HSE06 hybrid DFT gives K2Cu2SnTe4 [Fmm2] a computed least direct gap of 0.85 eV.
r2SCAN+rVV10 gives Tc4C [P-3m1] a density of 10.70 g/cm³, an energy above competing phases of 186 meV/atom, a cohesive energy of 6.72 eV/atom and a states at Fermi level of 0.64 per eV per atom.
HSE06 hybrid DFT predicts that LiInI2 [P63/mmc] has a computed least direct gap of 2.89 eV.
r2SCAN+rVV10 gives bismuth monoselenide [I4/mmm] a volume of 30.0 Å³ per atom. Experimentally, BiSe (Fm-3m) has a volume of 26.87 Å³/atom (diffraction).
r2SCAN+rVV10 predicts that Ta2Ba3RaO9 [P-3c1] has a net moment of 0.00 μB per atom.
r2SCAN meta-GGA gives Re2SnO9 [C2/c] a volume of 15.9 Å³ per atom.
DFT (PBEsol) predicts that InNb4Ti [Cmmm] has a density of 8.30 g/cm³ and a states at Fermi level of 1.02 per eV per atom.
HSE06+D3 gives CdHgBr4 [I-4] a computed band gap of 3.07 eV.